Computed values

Q: What does DFT-PBE give for Ca3CrN3 (P63/m) (at 5 GPa)?
A: The V/N is 15.5 Å3/atom.
When Ca3CrN3 (Cmcm) at ambient pressure is measured, the volume is 15.72 Å³/atom (diffraction).

Task: estimate the DFT-PBEsol result for B2 RuTi (Pm-3m).
Answer: V/N 14.1 Å3/atom
As measured, it has a volume of 14.47 Å³/atom (diffraction).

Q: What does DFT-PBEsol give for Ag2S (Cmcm) (+1.5% uniaxial strain along [100])?
A: The V/N is 19.2 Å3/atom.
In the lab, unstrained Ag2S (P21/c) shows a volume of 18.95 Å³/atom (diffraction).

Task: estimate the DFT-PBE result for Hf3ZrS8 (Pmm2).
Answer: V/N 20.5 Å3/atom